Simulation summary

Formula; Symmetry; System; experiment; Method; Remark; Result
AlFe2Mo; Fm-3m; -; -; SevenNet-0 (machine-learned potential); not the ground state; volume 12.5 Å³ per atom
zirconium ditelluride; -; two-dimensional (2D) nanosheet; -; PBEsol; -; lowest optical phonon at the zone centre (negative if imaginary) 97.18 cm⁻¹
Ga3P2Sb; P3m1; -2% biaxial strain in the (0001) plane; -; PBEsol; -; volume 22.1 Å³ per atom
Cs2Pb2Cl3I3; P-4m2; -; -; PBE; -; mean electron effective mass 0.36 electron masses
GaInN2; P3m1; -3% biaxial strain in the (11-20) plane; -; revPBE+D3(BJ); -; hole mass (harmonic mean over directions) 0.165 m_e
CuPt-ordered AlGaAs2; R3m; -; -; PBEsol; -; volume 22.8 Å³ per atom
BaFe2HfO6; R32; -; -; LDA; -; net magnetic moment 0.74 μB per atom
Al6WTi; C2/m; -; -; WC; -; density of states within about 0.2 eV of the Fermi level 0.241 states/eV per atom
Ta3NaO8; Pmmn; -; -; SevenNet-0+D3(BJ) (machine-learned potential); -; bulk modulus 65 GPa
TiHfCd2O6; R3; -; -; WC; -; computed smallest direct gap 2.370 eV
tungsten; -; -; volume 15.85 Å³/atom (298 K, diffraction); PBE; -; volume 16.2 Å³ per atom
GaAlN2; P3m1; -; -; PBEsol; -; mean electron effective mass 0.22 electron masses